compound & space group & case & method & remark & VBM depth below vacuum [eV] & measured \\
\hline
tetragonal WO3 & #130 & (100) surface, film thickness 8.0 Å & DFT (PBE) & - & 8.6 & - \\
ScInO3 & #12 & (100) surface, film thickness 5.7 Å & DFT-LDA & - & 6.5 & - \\
AlN & #216 & (110) surface, film thickness 10.8 Å & DFT (PBEsol) & - & 5.6 & AlN (P63mc): ionisation energy 9.5 eV (air-exposed epitaxial film, unchanged after sputter and anneal, synchrotron ARUPS) \\
Cd3Se2Te & #186 & (10-10) surface, film thickness 7.6 Å & DFT (PBEsol) & - & 5.3 & - \\
vacancy-ordered double perovskite PdRb2Cl6 & #225 & (111) surface, film thickness 17.1 Å & HSEsol & - & 7.7 & - \\
BiSb3Se3Te3 & #8 & two-dimensional crystal, 1L nanosheet & r2SCAN meta-GGA & doubtful & 5.7 & - \\
CuKS2 & #63 & (100) surface, film thickness 13.5 Å & DFT (PBEsol) & - & 4.7 & - \\
baddeleyite-type TiO2 & #14 & (001) surface, film thickness 4.9 Å & r2SCAN meta-GGA & - & 7.8 & TiO2 (P42/mnm): ionisation energy 7.36 eV (single crystal, (001) face, photoelectron spectroscopy) \\
TiSc2SiO7 & #8 & (010) surface, film thickness 8.8 Å & DFT (PBE) & - & 6.4 & - \\
Pt2SnS6 & #12 & two-dimensional crystal, 1L nanosheet & HSE06@PBE & - & 6.7 & - \\
BN & - & neutral B-site vacancy in a sheet, 32-atom supercell & r2SCAN meta-GGA & - & 6.0 & - \\
Pb3SnSe2Te2 & #12 & (100) surface, film thickness 14.4 Å & DFT (PBEsol) & - & 4.0 & - \\